Task: estimate the PBEsol result for Ba2YZrO6 (space group C2/m) (+2.25% biaxial strain parallel to (010)).
Answer: DOS near E_F (about ±0.2 eV) 1.011 states/eV per atom, strain energy 10.23 meV/atom and ⟨σ_∥⟩ (tension positive) 4.769 GPa

Q: What does PBEsol give for UPd5Al2 (space group I4/mmm) (+0.75% biaxial strain parallel to (110))?
A: The DOS near E_F (about ±0.2 eV) is 1.143 states/eV per atom, the spin polarization near E_F is 79.31 %, the strain energy is 1.126 meV/atom and the ⟨σ_∥⟩ (tension positive) is 1.601 GPa.

Task: estimate the LDA result for MnPdNi4 (space group F-43m) (parallel spins) (remark: doubtful).
Answer: spin polarization near E_F -9.35 %

Q: What does r2SCAN give for Mg4Ta2Pd3Pt3 (space group P4/mmm)?
A: The bulk modulus B is 144 GPa.

Task: estimate the MACE-MPA-0 (machine-learned potential) result for Ca5Li2 (space group C2/c) (remark: doubtful).
Answer: V/N 36.8 Å^3/atom

Task: estimate the r²SCAN-L result for Ag3AsO4 (space group P-43n).
Answer: calculated bandgap 0.00 eV
In experiments on it, the band gap is 1.55 eV (powder, diffuse reflectance).

Q: What does PBEsol give for BaLaFeTaO6 (space group I-4) (-2.4% strain applied along the [100] axis)?
A: The calculated bandgap is 0.00 eV.

Q: What does HSE06 give for CaAuGa6 (space group P4/mmm)?
A: The calculated bandgap is 0.00 eV.

Task: estimate the LDA result for Ba2La2O5 (space group P4/mmm).
Answer: calculated bandgap 1.75 eV

Q: What does MACE-MPA-0 (machine-learned potential) give for Hf2ZrNi4As4 (space group I-42m)?
A: The lowest q = 0 optical phonon frequency ν_opt (minus sign if imaginary) is 75.71 cm^-1.

Task: estimate the r²SCAN+D3(BJ) result for In2GaTe2S (space group P4mm).
Answer: a 3.694 Å, lattice parameter c 12.53 Å, ρ 5.697 g/cm^3, average nearest-neighbour interatomic distance 2.833 Å, shortest Te–X distance (X in the first shell) 2.835 Å and distance from Te to its farthest first-shell neighbor 3.041 Å

Q: What does PBEsol give for Cr2Ta2C3 (space group C2/m)?
A: The DOS near E_F (about ±0.2 eV) is 0.476 states/eV per atom, the arithmetic mean of the Voigt and Reuss shear moduli is 172.9 GPa, the VRH Young's modulus is 427.2 GPa, the Poisson's ratio from the Hill-averaged bulk and shear moduli is 0.235, the polycrystalline longitudinal sound velocity is 6.684 km/s and the polycrystalline transverse sound velocity is 3.933 km/s.

Q: What does DD-PBE0 give for NaYIn2I6 (space group R3)?
A: The calculated minimum direct energy gap is 3.609 eV.

Task: estimate the rev-vdW-DF2 result for ordered ZrPtSe2.5Te1.5 (space group Pm) (uniaxial ε_[100] = +1.6%, ε_⊥ = 0).
Answer: DOS near E_F (about ±0.4 eV) 0.285 states/eV per atom, strain energy 1.721 meV/atom and uniaxial tensile stress (negative in compression) 1.423 GPa

Q: What does HSE06 give for Ru6PtNi2 (space group P-3m1) (at a pressure of 1.5 GPa)?
A: The V/N is 13.0 Å^3/atom.

Task: estimate the PBEsol result for IrCo8 (space group I4/mmm) (at a pressure of 12 GPa).
Answer: DOS near E_F (about ±0.2 eV) 1.344 states/eV per atom, spin polarization near E_F -33.78 % and maximum local spin moment 1.529 Bohr magnetons